compound, space group, case, functional, remark, result, measured
MgSn3O4, Pmm2, -, PBE+D3(BJ), -, conduction-band effective mass 0.41 m_e, -
(001) PdNiGeSi surface, P21, slab thickness = 5.6 Å, PBEsol, -, E_surf 1.05 J/m², -
(100) AgCuNiSn surface, Pmn21, slab thickness = 6.7 Å, PBE, -, E_surf 0.90 J/m², -
(001) m-HfO2 surface, -, slab thickness = 5.2 Å, PW91, -, ionisation energy 6.96 eV, -
(100) GaSb surface, I-4m2, slab thickness = 13.9 Å, PBE, -, mean nearest-neighbour (NN) spacing 2.844 Å; distance between the top and bottom atomic planes of the slab 11.32 Å; shortest nearest-neighbor distance 2.793 Å, -
AlGaO3, P-1, -, HSE06@PBE, -, computed largest spacing between adjacent energy levels near the Fermi level 4.785 eV; computed E_LUMO − E_HOMO 4.785 eV, "AlGaO3 (alloy, R-3c): band gap = 6.45 eV (film, XPS energy-loss onset)"
YSc5N6, P-3m1, -, PET-MAD-S 1.6 (machine-learned potential), -, GH 156.5 GPa; E_Hill 366.0 GPa; C11 388.8 GPa; C12 82.59 GPa; C13 77.53 GPa; C33 406.3 GPa, -
TaWSSe3, P3m1, "neutral Ta-on-W antisite defect, relative to the pure elements, supercell of 24 atoms", LDA, doubtful: it includes the strain energy of another functional's geometry, formation energy -0.93 eV, -
In3AlP4, P-42m, "Se substituting for P, under -2.4% of biaxial strain in the (001) plane, 12.5% Se", PBE, -, computed largest spacing between adjacent energy levels near the Fermi level 0.913 eV; computed E_LUMO − E_HOMO 0.000 eV, "In3AlP4 (alloy, P63mc): band gap = 2.05 eV (nanostructure, 300 K, cathodoluminescence)"
Mg2ZnO3, P-3m1, "Ga substituting for Zn, 1 in 4", PBE0, -, computed largest spacing between adjacent energy levels near the Fermi level 3.739 eV; computed E_LUMO − E_HOMO 0.000 eV, -
LiAg, R-3m, -, PBE, -, electronic density of states near the Fermi level (within about 0.4 eV) 0.344 states/eV per atom, -
RuFe2, Fmmm, -, SevenNet-0 (machine-learned potential), -, GH 50.86 GPa; E_Hill 142.0 GPa; VRH Poisson's ratio 0.396; polycrystalline longitudinal elastic wave velocity vl 5.492 km/s; transverse sound velocity vt of the polycrystalline aggregate 2.281 km/s; Debye temperature derived from elastic moduli 335.1 K, -
fluorite CdF2, Fm-3m, -, PBE, -, enthalpy of formation -2.18 eV per atom, "formation enthalpy = -700 kJ/mol (298 K, thermochemical tables)"
PtNi3Al4, R3, "Ga substituting for Al (next to 6 Al, 6 Ni and 1 Pt), 25% Ga", PBEsol, doubtful, electronic density of states near the Fermi level (within about 0.4 eV) 0.268 states/eV per atom, -
ordered Sn0.5Si0.5O2, P2, -, SevenNet-0+D3(BJ) (machine-learned potential), -, Debye temperature derived from elastic moduli 249.4 K, -
anti-CdI2-type Ti2O, P-3m1, -, PBEsol, -, enthalpy of formation -1.93 eV per atom, -
PtCoO2, R-3m, "(11-20) surface, 4.2 Å film", PET-OMat-S (machine-learned potential), -, E_surf 1.41 J/m², -
Au, Fm-3m, -, PBEsol, -, VRH Poisson's ratio 0.433; polycrystalline longitudinal elastic wave velocity vl 3.292 km/s; transverse sound velocity vt of the polycrystalline aggregate 1.129 km/s; Debye temperature derived from elastic moduli 148.6 K, "Poisson's ratio = 0.425 (300 K, fully annealed bulk), longitudinal speed of sound = 3.281 km/s (298 K), transverse speed of sound = 1200 m/s (293 K, hard drawn), Debye temperature = 165 K (fcc)"
(11-20) CoNiCu surface, P3m1, slab thickness = 6.2 Å, PBEsol, -, electronic density of states near the Fermi level (within about 0.2 eV) 1.142 states/eV per atom; spin polarization ratio near the Fermi energy -69.92 %; largest on-site spin moment 1.837 μB, -
Ge, P43212, "substitutional In atom (site 2 of 2), on 1 of 24 sublattice sites", PBE, -, lattice parameter along the a axis 6.073 Å; lattice parameter c 7.071 Å; average nearest-neighbor distance at the 4-coordinate dopant site 2.718 Å; relative change in volume per atom 1.330 %, -
CaAlSi, -, "thin (11-20)-oriented layer, thickness ≈ 10 Å, indices referred to the ordered cell, Mg substituted for the outermost Ca", r2SCAN, -, electronic density of states near the Fermi level (within about 0.2 eV) 0.427 states/eV per atom, -
SnPbSSe, -, 2D slab, r2SCAN, -, ionisation energy 4.25 eV, -
ordered Ge0.75Si0.25, P2/m, "As on the Ge site (next to 3 Ge and 1 Si), on 1 of 24 sublattice sites", LDA, doubtful: it includes the strain energy of another functional's geometry, ΔE_sub 0.48 eV, -
PtNiSi2, Pmc21, "neutral Pt-on-Ni antisite defect, simulation box of 32 atoms", r²SCAN+rVV10, -, electronic density of states near the Fermi level (within about 0.4 eV) 0.250 states/eV per atom, -